{"formula": "CrVO4-type PVO4", "sg": "No. 63", "case": "-0.75% biaxial strain in the (001) plane", "xc": "r²SCAN", "largest local magnetic moment (spin contribution) [Bohr magnetons]": 1.888, "elastic strain energy [meV per atom]": 1.275, "mean in-plane stress σ_∥ (positive = tensile) [GPa]": -2.047, "measured": "PVO4 (Cmcm): ordered moment = 0.8 μB (for V, at 2 K, by neutron diffraction, on a powder)"}
{"formula": "K2NiO2", "sg": "I4/mmm", "case": "-2.4% biaxial strain in the (001) plane", "xc": "PBEsol", "largest local magnetic moment (spin contribution) [Bohr magnetons]": 1.202, "elastic strain energy [meV per atom]": 4.700, "mean in-plane stress σ_∥ (positive = tensile) [GPa]": -1.535}
{"formula": "BaLaNiO4", "sg": "Cmcm", "xc": "r²SCAN", "largest local magnetic moment (spin contribution) [Bohr magnetons]": 1.090}
{"formula": "MnBr2", "case": "2D sheet, on the lattice of MnCl2", "xc": "HSE06", "largest local magnetic moment (spin contribution) [Bohr magnetons]": 4.551}
{"formula": "Li2MnAg2Ge3", "sg": "No. 224", "xc": "PBE", "largest local magnetic moment (spin contribution) [Bohr magnetons]": 3.980}
{"formula": "CoAl2O4", "sg": "No. 227", "xc": "LDA", "largest local magnetic moment (spin contribution) [Bohr magnetons]": 2.411, "measured": "ordered moment = 2.4 μB (spinel, powder, for Co, 1.6 K, zero-field 59Co NMR with measured hyperfine coupling)"}
{"formula": "spinel ZnNi2O4", "xc": "LDA", "largest local magnetic moment (spin contribution) [Bohr magnetons]": 0.708}
{"formula": "LiCdVF6", "sg": "No. 163", "xc": "r²SCAN", "largest local magnetic moment (spin contribution) [Bohr magnetons]": 1.850}
{"formula": "VTaO4", "sg": "No. 36", "case": "at 10 GPa", "xc": "PBEsol", "largest local magnetic moment (spin contribution) [Bohr magnetons]": 1.860}
{"formula": "CoSO4", "sg": "Cmcm", "case": "spins ferromagnetic", "xc": "PBE", "largest local magnetic moment (spin contribution) [Bohr magnetons]": 2.579, "measured": "CoSO4 (α, Cmcm): ordered moment = 3.3 μB (for Co, 4.2 K)"}
{"formula": "K2CoP2O7", "sg": "No. 113", "xc": "PBE+U", "largest local magnetic moment (spin contribution) [Bohr magnetons]": 2.730}
{"formula": "SbCoO2S", "sg": "Pmm2", "case": "at 4.5 GPa", "xc": "rev-vdW-DF2", "largest local magnetic moment (spin contribution) [Bohr magnetons]": 1.591}
{"formula": "AgCrTiS4", "sg": "No. 10", "case": "on the lattice of AgCrHfS4", "xc": "PBEsol", "largest local magnetic moment (spin contribution) [Bohr magnetons]": 2.751}
{"formula": "VF2", "sg": "P42/mnm", "case": "-1% biaxial strain in the (001) plane", "xc": "HSE03", "largest local magnetic moment (spin contribution) [Bohr magnetons]": 2.730}
{"formula": "CsCrP2Se7", "sg": "No. 5", "case": "-0.5% uniaxial strain along [100]", "xc": "PBEsol", "largest local magnetic moment (spin contribution) [Bohr magnetons]": 3.279}
{"formula": "ZrCr6AlSn5", "sg": "No. 187", "xc": "PBE", "largest local magnetic moment (spin contribution) [Bohr magnetons]": 0.000}
{"formula": "AuCrO2", "sg": "No. 166", "case": "on the lattice of AgCrO2", "xc": "PBE", "largest local magnetic moment (spin contribution) [Bohr magnetons]": 2.421}
{"formula": "Y3Fe3Ga8", "sg": "No. 71", "xc": "PBE", "largest local magnetic moment (spin contribution) [Bohr magnetons]": 2.400}
{"formula": "CuZn2O3", "sg": "No. 8", "xc": "PBEsol", "largest local magnetic moment (spin contribution) [Bohr magnetons]": 0.201}
{"formula": "MoCo2B3", "sg": "No. 26", "xc": "PBE", "largest local magnetic moment (spin contribution) [Bohr magnetons]": 0.620}
{"formula": "Na2VGe3O9", "sg": "No. 176", "xc": "PBE+U", "largest local magnetic moment (spin contribution) [Bohr magnetons]": 1.010}
{"formula": "MnVO2F2", "sg": "No. 40", "xc": "PBE+U", "largest local magnetic moment (spin contribution) [Bohr magnetons]": 4.580}
{"formula": "Cs6CoZnCl10", "sg": "No. 121", "case": "-1.6% uniaxial strain along [110]", "xc": "PBEsol", "largest local magnetic moment (spin contribution) [Bohr magnetons]": 2.380, "elastic strain energy [meV per atom]": 0.592, "uniaxial tensile stress (negative in compression) [GPa]": -0.296}
{"formula": "Ba2LaRuO6", "sg": "No. 12", "xc": "mBJ", "largest local magnetic moment (spin contribution) [Bohr magnetons]": 2.123, "measured": "ordered moment = 1.96 μB (for Ru, give or take 0.1, by neutron diffraction)"}
{"formula": "Hf4Cr3N7", "sg": "C2/m", "xc": "HSE03", "largest local magnetic moment (spin contribution) [Bohr magnetons]": 3.284}
{"formula": "PbCr3O7", "sg": "P21/m", "xc": "PBE+U", "largest local magnetic moment (spin contribution) [Bohr magnetons]": 2.600}
{"formula": "H2MnO2", "case": "sheet, -1% biaxial strain in its plane", "xc": "PBEsol", "largest local magnetic moment (spin contribution) [Bohr magnetons]": 4.476, "elastic strain energy [meV per atom]": 1.269, "mean in-plane stress (σ_xx + σ_yy)/2 (negative in compression) [N/m]": -0.788}
{"formula": "HfVO4", "sg": "No. 14", "xc": "HSE06", "largest local magnetic moment (spin contribution) [Bohr magnetons]": 0.809}
{"formula": "TiYSc2O6", "sg": "No. 155", "xc": "LDA", "largest local magnetic moment (spin contribution) [Bohr magnetons]": 0.604}
{"formula": "FeLa2BiO6", "sg": "R-3", "xc": "r2SCAN+rVV10", "largest local magnetic moment (spin contribution) [Bohr magnetons]": 4.087}
{"formula": "MnO", "sg": "No. 166", "xc": "WC+U", "largest local magnetic moment (spin contribution) [Bohr magnetons]": 4.503, "measured": "ordered moment = 4.45 μB (AF rB1 (rhombohedrally distorted B1), for Mn)"}
{"formula": "Gd2O2S", "sg": "No. 164", "case": "on the lattice of Lu2O2S", "xc": "PBE", "largest local magnetic moment (spin contribution) [Bohr magnetons]": 6.762, "measured": "unstrained Gd2O2S (P-3m1): ordered moment = 6.78 μB (powder, for Gd, 1.8 K, magnetisation plateau above 12 T)"}